crystal, space group, system, observed, theory, remark, result
Ba3AlF9, "Pnma, no. 62", "La substitutional on Ba, 4c site (0.05, 0.25, 0.1), most favorable growth conditions for this defect", -, r²SCAN with HSE06 band edges, further charges may be stable, "E_f(q = +1, E_F = E_VBM) -5.94 eV; E_f(q = -3, E_F = E_VBM) 27.20 eV"
Ti2IrAu2, "Cmmm, no. 65", Ir-193 Mossbauer data, -, r²SCAN, -, quadrupole splitting ΔE_Q of Ir -0.31 mm/s; electric field gradient V_zz at Ir -2.03 ×10²¹ V/m²; Ir quadrupolar asymmetry parameter η_Q 0.12
AuSn, "Fddd, no. 70", Au-197 Mossbauer data, -, r²SCAN, -, quadrupole splitting ΔE_Q of Au 1.15 mm/s; electric field gradient V_zz at Au 10.8 ×10²¹ V/m²; Au quadrupolar asymmetry parameter η_Q 0.17
La2Y3N4, "C2/m, no. 12", -, -, r²SCAN, -, electric field gradient V_zz at La -12.1 ×10²¹ V/m²; La quadrupolar asymmetry parameter η_Q 0.23; highest La NQR frequency 12.8 MHz
NaCl-type LiI, -, -, "LiI (Fm-3m): highest zone-centre phonon 144 cm⁻¹ (film, far-infrared transmission)", SCAN, without LO-TO splitting, highest phonon wavenumber at q = 0 (without LO–TO splitting) 124 cm-1
P-3m1 CaMg2Bi2(0001) on P-3m1 CaCd2P2(0001), -, -, -, r²SCAN+rVV10 with HSE06 band edges, this method missed its lab check, conduction-band offset (CaMg2Bi2 minus CaCd2P2) -0.12 eV
Ti5AuSb3, P63/mcm, 197Au Mössbauer spectrum, -, r²SCAN, -, quadrupole splitting ΔE_Q of Au -0.66 mm/s; electric field gradient V_zz at Au -6.22 ×10²¹ V/m²; Au quadrupolar asymmetry parameter η_Q 0.00
Tl(NH3)2Cl, "C2/c, no. 15", -, -, r²SCAN+rVV10, -, per-axis rms displacement of Tl atoms from equilibrium at 298 K 0.221 Å; per-axis rms displacement of N atoms from equilibrium at 298 K 0.214 Å; per-axis rms displacement of H atoms from equilibrium at 298 K 0.317 Å; per-axis rms displacement of Cl atoms from equilibrium at 298 K 0.193 Å